First-principles data

GGA-PBEsol predicts that Na2CoGeO4 in #31 (non-spin-polarized) has an energy relative to the ferromagnetic start of 1339 meV per Co atom. RPBE predicts that MgZnO2 in #166 (+2% biaxial strain parallel to (0001)) has a hole mass (harmonic mean over directions) of 1.296 m_e, an energy relative to the unstrained cell of 7.988 meV/atom and a mean in-plane stress, positive in tension of 6.167 GPa. PET-OMAD-S (machine-learned potential) predicts that hexagonal tungsten silicide has a shear modulus (Hill average) of 136.0 GPa, a Young's modulus (Hill average) of 336.9 GPa, an elastic constant C11 of 409.4 GPa, an elastic constant C12 of 88.50 GPa, an elastic constant C13 of 142.1 GPa and an elastic constant C33 of 372.3 GPa. In the lab, WSi2 (I4/mmm) shows a shear modulus of 204 GPa and a Young's modulus of 468 GPa. r²SCAN gives tetragonal thallium monoselenide in #140 a calculated band gap of 0.38 eV. When TlSe (I4/mcm) is measured, the band gap is 0.74 eV (298 K). r²SCAN gives Sn2Si3O10 in #5 a hole mass (harmonic mean over directions) of 3.046 m_e. PBE+D3(BJ) predicts that CuSbCl2I2 in #156 (under 3 GPa pressure) (remark: doubtful) has a lattice constant c of 10.98 Å, a shortest distance from Cu to its first shell of neighbours of 2.673 Å and a longest distance from Cu to its first shell of neighbours of 2.691 Å. GGA-PBE gives MoSSe in P-3m1 a calculated band gap of 0.56 eV. As measured, MoSSe (P3m1) has an optical gap of 1.78 eV (film, 1 layer, 0 K, photoluminescence of the neutral exciton). GGA-PBE predicts that a nanosheet of gallium monoselenide has a calculated band gap of 1.80 eV.